First-principles data

Calculations on Te₂As₂S (R-3m) with BEEF-vdW yield a mean atomic volume of 27.2 Å3/atom.

Calculations on Ti₆Ga₂O (P-3m1) with HSE06 hybrid DFT yield a mean atomic volume of 14.6 Å3/atom.

With MACE-MPA-0+D3(BJ) (machine-learned potential), we obtain for La₂YCu₃O₆ (C2/m) a mean atomic volume of 17.2 Å3/atom.

With DFT (PBEsol), we obtain for MoCo₄Al₃ (P4/mmm) a mean atomic volume of 11.9 Å3/atom.

With MACE-MPA-0 (machine-learned potential), we obtain for Ba2BiTaO6 (R-3) a mean atomic volume of 16.3 Å3/atom.

Calculations on MgZrNi₂ (Fm-3m) with DFT-LDA yield a mean atomic volume of 14.2 Å3/atom.

With PET-OMat-S (machine-learned potential), we obtain for K₆O₂S (P-31m) (at 1.5 gigapascals) a mean atomic volume of 29.2 Å3/atom.

Calculations on calcium metaborate (Cccm) with r²SCAN+D3(BJ) yield a mean atomic volume of 9.5 Å3/atom. When CaB2O4 (Pccn) is measured, the volume is 10.35 Å³/atom (diffraction).

Calculations on molybdenum digermanide (Fddd) with r2SCAN meta-GGA yield a mean atomic volume of 15.3 Å3/atom. Experimentally, MoGe2 (Pnma) has a volume of 15.65 Å³/atom (diffraction).

Calculations on Ca₂AsPS₆ (R3) with rVV10 yield a mean atomic volume of 24.5 Å3/atom.

Calculations on SrCd₂PbTeSe₃ (Pm) with r2SCAN meta-GGA yield a mean atomic volume of 32.0 Å3/atom.

With r2SCAN meta-GGA, we obtain for ordered Ta₀.₅Nb₀.₅W₅ (P-1) a mean atomic volume of 16.2 Å3/atom.

With DFT-LDA, we obtain for half-Heusler TiRhBi a mean atomic volume of 19.3 Å3/atom.

Calculations on Nb₆MoRh (Cmmm) with r2SCAN meta-GGA yield a mean atomic volume of 17.0 Å3/atom.

Calculations on TiSi2C3 (P3m1) with PET-OMAD-S+D3(BJ) (machine-learned potential) yield a mean atomic volume of 11.0 Å3/atom.

Calculations on Zr₄TiZn (P4/mmm) with DFT (PBEsol) yield a mean atomic volume of 19.9 Å3/atom.

Calculations on In3Al2P3Sb2 (R3m) with HSE12+SOC yield a mean atomic volume of 26.8 Å3/atom.

With optB88-vdW, we obtain for Cd3HgZn2S6 (P3m1) a mean atomic volume of 24.4 Å3/atom.

With MACE-MPA-0 (machine-learned potential), we obtain for Ta₃Ru₄Cu (Pmmm) (+1.5% axial strain in the [001] direction) a mean atomic volume of 15.2 Å3/atom.

Calculations on Ni₃AuSn₂ (P-3m1) with HISS yield a mean atomic volume of 14.4 Å3/atom.

With HSE06 hybrid DFT, we obtain for Ta₆O (C2/m) (at 20 gigapascals) a mean atomic volume of 15.1 Å3/atom.

With DFT (PBEsol), we obtain for BeCd₂ZnTe₄ (R3m) a mean atomic volume of 29.4 Å3/atom.

With SevenNet-0 (machine-learned potential), we obtain for iron digermanide (P4₂/mnm) a mean atomic volume of 16.7 Å3/atom.

With DFT (PBEsol), we obtain for Lu₄SnC₂P (P-6m2) a mean atomic volume of 18.7 Å3/atom.